α-ZnP2: calculated and measured properties

Formation energy. Calculations give -0.345 eV/atom with r²SCANh, -0.312 eV/atom with r²SCAN+rVV10, -0.241 eV/atom with PBEsol, -0.326 eV/atom with HSE06, -0.246 eV/atom with PET-OMat-S (machine-learned potential) and -0.331 eV/atom with r2SCAN. Measurements give -101.7 kJ/mol, or -0.3513 eV/atom (formation enthalpy, tetragonal, 298 K).

Direct gap. Calculations give 1.54 eV with PW91, 2.50 eV with GLLB-SC, 1.75 eV with r2SCAN, 2.26 eV with HSE06@PBE, 1.47 eV with PBEsol, 2.26 eV with HSE06 and 2.27 eV with r²SCANh. Measurements give 2.46 eV (smallest direct gap, at an unstated temperature) and 2.46 eV (smallest direct gap, optical spectra).

Shear modulus. Calculations give 47 GPa with r2SCAN and 47 GPa with r²SCAN+rVV10. In the lab it is 39.3 GPa (single crystal, ultrasonic velocities).